Calculated properties

crystal	space group	case	method	remark	result	observed
tetragonal PbVO3	-	non-spin-polarized	DFT (LDA)	doubtful: it includes the strain energy of another functional's geometry	relative energy vs. FM start -296.7 meV per V atom	-
LiInTa2N4	I-4m2	-	PET-MAD-S 1.6 (machine-learned potential)	-	VRH shear modulus G 131.7 GPa; isotropic Young's modulus in the Voigt–Reuss–Hill (VRH) scheme 334.3 GPa; C11 496.1 GPa; C12 207.8 GPa; C13 104.0 GPa; C33 387.1 GPa	-
cubic manganese telluride (MnTe)	F-43m	P = 3 GPa	DFT (LDA)	-	volume 25.9 Å³ per atom	MnTe (P63/mmc) at ambient pressure: volume 25.25 Å³/atom (diffraction)
PdNi3Ge4	Pm	-	SevenNet-0 (machine-learned potential)	-	lowest optical phonon frequency at Γ (imaginary shown as negative) 64.27 cm⁻¹	-
CoNbS4	-	two-dimensional crystal, uniaxially strained by +1.5% along a shortest lattice vector, transverse dimensions unchanged	DFT-HSE06	doubtful: the step to a band edge, which was taken from another method's bands, may not hold here	calculated band gap 1.19 eV	-
monoclinic GeSi3O8	P2/m	+2% biaxial strain parallel to (010), zero out-of-plane strain	DFT-PBEsol	-	mean nearest-neighbour distance 1.802 Å; shortest bond length from Ge to its first coordination sphere 1.849 Å; maximum distance from Ge to its first-shell neighbors 1.983 Å	-
trigonal BaBeSe2	P3m1	-	PET-OMat-S+D3(BJ) (machine-learned potential)	-	volume 28.4 Å³ per atom	-
tetragonal Hf2TiVN4	P4mm	P = 8 GPa	AM05	-	N(E) within ~0.2 eV of E_F 0.482 states/eV per atom	-
hexagonal ZrMoS4	P-6m2	under uniaxial strain of +1.6% in the [0001] direction	DFT (LDA)	doubtful	N(E) within ~0.2 eV of E_F 0.174 states/eV per atom	-
tetragonal FeCoPtNi5	P4/mmm	-	EAM (force field)	-	VRH shear modulus G 67.24 GPa; isotropic Young's modulus in the Voigt–Reuss–Hill (VRH) scheme 179.7 GPa; C11 237.6 GPa; C12 156.5 GPa; C13 162.6 GPa; C33 207.7 GPa	-
SnSb2Te4	-	two-dimensional crystal, -1% in-plane biaxial strain	DFT-PBE	-	calculated band gap 0.63 eV	-
orthorhombic PtPdZn2	Pmmm	+2% biaxial strain parallel to (001), zero out-of-plane strain	DFT-PBEsol	-	N(E_F) 0.206 states/eV per atom; Fermi-surface average of v_F 10.88 10⁵ m/s; energy relative to the unstrained structure 13.12 meV per atom; average in-plane stress (tensile positive) 7.456 GPa	-